DFT-PBE predicts that hollandite KRu4O8 (uniaxial [001] strain of +1%, laterally clamped) has a density of states within about 0.4 eV of the Fermi level of 0.679 states/eV per atom, an energy relative to the unstrained cell of 1.185 meV/atom and a uniaxial stress, positive in tension of 3.708 GPa. DFT-r2SCAN gives SnSi11 (P3m1, No. 156) ((0001) biaxial strain, ε∥ = -2.25%, ε⊥ = 0) a density of states within about 0.4 eV of the Fermi level of 0.069 states/eV per atom and a mean in-plane stress, positive in tension of -5.694 GPa. DFT-PBEsol gives Fe5B2P (I4/mcm, No. 140) ((001) biaxial strain, ε = +3%) a density of states within about 0.4 eV of the Fermi level of 0.945 states/eV per atom, a spin polarisation near the Fermi level of -40.70 %, a largest spin moment on one atom of 1.946 μB and a mean in-plane stress, positive in tension of 8.355 GPa. Measurements on unstrained Fe5B2P (tetragonal, I4/mcm) find an ordered moment of 1.73 μB (for Fe, magnetization). DFT-PBE gives Co4N (Pm-3m) (spins ferromagnetic) a density of states within about 0.4 eV of the Fermi level of 1.177 states/eV per atom, a spin polarisation near the Fermi level of -70.17 % and a largest spin moment on one atom of 1.916 μB. Measurements on Co4N (Pm-3m) find an ordered moment of 1.75 μB (film, for Co, 17 K, polarised neutron reflectivity at 0.5 T). optB88-vdW predicts that Al3B5N4P4 (Cm) (remark: doubtful: the average over energy may be far from the value at the Fermi level itself, and can even change the other way) has a density of states within about 0.4 eV of the Fermi level of 0.136 states/eV per atom. DFT-PBE gives Au4In7Sb (Amm2, No. 38) (at 4 GPa) a density of states within about 0.4 eV of the Fermi level of 0.311 states/eV per atom. DFT-r2SCAN predicts that Ge2SbInTe5 (P3m1, No. 156) (P3m1 atomic arrangement with 30% mixed pairs) has a density of states within about 0.4 eV of the Fermi level of 0.240 states/eV per atom. DFT-PBEsol predicts that V2TaNbSe8 (C2/m, No. 12) has a density of states within about 0.4 eV of the Fermi level of 0.806 states/eV per atom.